Within r²SCAN+rVV10, InGaSe₃ in #169 is found to have a theoretical band gap of 1.9 eV. Sr₃Cr₂S₆ in #167 was studied in HSE06 hybrid DFT, where its theoretical band gap equals 2.1 eV. Within HSE06 hybrid DFT, Ag₂ZnSiO₄ in #7 is found to have a theoretical band gap of 2.2 eV. Experiment gives PdSeS (alloy, Pbca) a band gap of 0.65 eV. PdSeS in #19 was studied in HSE06 hybrid DFT, where its theoretical band gap equals 0.8 eV. Within HSE06 hybrid DFT, HgZn₂Te₃ in #44 is found to have a theoretical band gap of 1.3 eV. LaPd₂Te₂ in #62 was studied in r2SCAN meta-GGA, where its theoretical band gap equals 0.0 eV. Within HSE06 hybrid DFT, InSiS3 in P1 is found to have a theoretical band gap of 3.5 eV. MgCd2Te3 in Cc (start: r²SCAN) was studied in GW (G₀W₀@r²SCAN), where its theoretical band gap equals 2.5 eV. NiRhGe4 in P4/mmm was studied in r2SCAN meta-GGA, where its theoretical band gap equals 0.0 eV. Within r²SCANh, ZnBeTe₂ in #122 is found to have a theoretical band gap of 2.9 eV. ordered ZnSe₀.₇₅S₀.₂₅ in #215 was studied in HSE06 hybrid DFT, where its theoretical band gap equals 2.5 eV. Within HSE06 hybrid DFT, MoTeSe in #186 is found to have a theoretical band gap of 1.1 eV. Within an optimally tuned hybrid with spin-orbit coupling, Pb(OH)Br (lead hydroxybromide) in #12 is found to have a theoretical band gap of 3.9 eV. Within HSE06 hybrid DFT, Y₉Sc₂Ga₃S₂₁ in #146 is found to have a theoretical band gap of 3.0 eV. Experimentally, ZrSe3 (P21/m) has an optical gap of 1.25 eV (ZrSe3 type). Within HSE06 hybrid DFT, ZrSe₃ (zirconium triselenide) in #11 is found to have a theoretical band gap of 1.0 eV. Within DD-RSH-CAM with spin-orbit coupling, La3InS6 in R-3 is found to have a theoretical band gap of 3.3 eV. Cu₂CdSiSe₃S in #31 was studied in HSE06 hybrid DFT, where its theoretical band gap equals 1.8 eV. Within HSE06 hybrid DFT, NdSiBO5 in P31 (remark: 4f levels left out) is found to have a theoretical band gap of 7.2 eV. LiGaSi₂O₆ in #15 was studied in HSE06 hybrid DFT, where its theoretical band gap equals 6.6 eV. Y₃Au₃Sb₄ in #220 was studied in HSE06 hybrid DFT, where its theoretical band gap equals 1.0 eV. Within DD-r²SCANH with spin-orbit coupling, tetrarooseveltite (bismuth arsenate) is found to have a theoretical band gap of 4.5 eV. Sr4As2O in I4/mmm was studied in HSE06 hybrid DFT, where its theoretical band gap equals 1.8 eV. BaPd₃As in #74 was studied in r2SCAN meta-GGA, where its theoretical band gap equals 0.0 eV. Within GW (G₀W₀@r²SCAN), Ba₃Ga₂As₄ in #62 (start: r²SCAN) is found to have a theoretical band gap of 1.4 eV.